DFT results

At the r2SCAN level, Ti₃MoSi₃Ge in Pmm2 (under biaxial strain of +2.4% in the (100) plane, other dimensions fixed) shows a mean distance to the nearest neighbour of 2.594 Å, a shortest distance from Mo to its first shell of neighbours of 2.604 Å and a longest distance from Mo to its first shell of neighbours of 2.986 Å.

At the r2SCAN level, Ag in Fm-3m shows a volume of 17.3 Å³/atom. Experimentally, it has a volume of 17.06 Å³/atom (diffraction).

At the LDA level, BaPb₃ in R3̄m (-2% strain applied along the [0001] axis) shows a density of states within about 0.4 eV of the Fermi level of 0.476 states/eV per atom, an energy relative to the unstrained cell of 2.814 meV/atom and a uniaxial stress, positive in tension of -1.390 GPa.

According to vdW-DF2, SbGaN₂ in P3m1 (remark: doubtful: the gap is so narrow that the bands may be crossed or inverted) has a calculated band gap of 0.10 eV.

At the SevenNet-0 (machine-learned potential) level, ThLa in Pm-3m shows a volume of 33.6 Å³/atom.

At the PBEsol0 level, Hg₂STe in P4̄m2 shows a calculated smallest direct gap of 0.571 eV.

According to PBEsol, PTaO4 in Cmmm has a lattice constant a of 6.482 Å, a lattice constant b of 6.554 Å, a lattice constant c of 2.668 Å, a density of 8.085 g/cm³, a mean distance to the nearest neighbour of 1.765 Å and a shortest distance from O to its first shell of neighbours of 1.658 Å.

According to PBE, TaSnS₄ in Cmmm has a volume of 23.1 Å³/atom.

According to PBE, GaAlPSb in P3m1 (remark: without LO-TO splitting) has a highest zone-center phonon frequency of 404 cm-1.

According to rev-vdW-DF2, Ti₅Pt₃Si₈ in Pm has a volume of 15.0 Å³/atom.

At the HSE06 level, thortveitite-type yttrium disilicate (+0.5% strain applied along the [001] axis) shows a calculated smallest direct gap of 6.548 eV.

At the LDA level, W₂MoCrN₄ in P3̄m1 (-3% strain applied along the [0001] axis) (remark: doubtful: the average over energy may be far from the value at the Fermi level itself, and can even change the other way) shows a density of states within about 0.2 eV of the Fermi level of 0.457 states/eV per atom.

According to PBEsol, titanium monosulfide in P6₃mc has a volume of 18.2 Å³/atom. As measured, TiS (R-3m) has a volume of 14.86 Å³/atom (diffraction).

According to r2SCAN, InGa₂AlSb₄ in Pmm2 (at p = 6 GPa) has a calculated smallest direct gap of 0.996 eV.

According to rigid-ion Morse (force field), BaCaTi₂O₆ in P4/mmm (at p = 12 GPa) has a volume of 11.4 Å³/atom.

At the BLYP level, CdMnO2 in C2/m shows a net magnetic moment of 0.00 μB/atom.